DFT results

ordered Mo0.5W0.5Al3 [P4/mmm] by SevenNet-l3i5 (machine-learned potential) => cell volume per atom 15.1 Å^3/atom
wurtzite BP by GFN1-xTB (tight binding) => calculated band-gap energy 2.57 eV; vs observed: BP (F-43m): band gap 2.0 eV (300 K)
KAg3Cl4 [Pm-3m] by DFT-PBE => cell volume per atom 23.9 Å^3/atom
HfTa3C4 [P4/mmm] by DFT-PBEsol (remark: without LO-TO splitting) => highest phonon wavenumber at q = 0 (without LO–TO splitting) 643 1/cm